DFT results

DFT-PBE gives Al₄P₂AsSb (Pm, #6) (remark: doubtful) a mean electronic relative permittivity of 9.536 and a long-wavelength refractive index (mean over directions) of 3.088.
GLLB-SC gives MoSeTe (P-6m2) (P-6m2 order with 7% unlike pairs) a mean electron effective mass of 0.64 m_e.
In the lab, PbSO3 (P21/m) shows a = 4.542, b = 5.333, c = 6.413 Å (single crystal, X-ray diffraction, on the paper's own axes). In the lab, unstrained PbSO3 (scotlandite, monoclinic, P21/m) shows a density of 6.37 g/cm³ (directly measured). DFT-PBEsol gives PbSO3 (P21/m) (+1% uniaxial strain along [001]) a lattice constant a of 4.472 Å, a lattice constant b of 5.311 Å, a lattice constant c of 6.366 Å, a density of 6.569 g/cm³, a mean distance to the nearest neighbour of 1.749 Å and a shortest distance from S to its first shell of neighbours of 1.539 Å.
DFT-PBEsol gives MgZnO2 (Pm) (+2.25% shear strain between [001] and [010]) a lowest optical phonon at the zone centre (negative if imaginary) of 80.87 cm⁻¹, a mean electronic relative permittivity of 3.877 and a long-wavelength refractive index (mean over directions) of 1.969.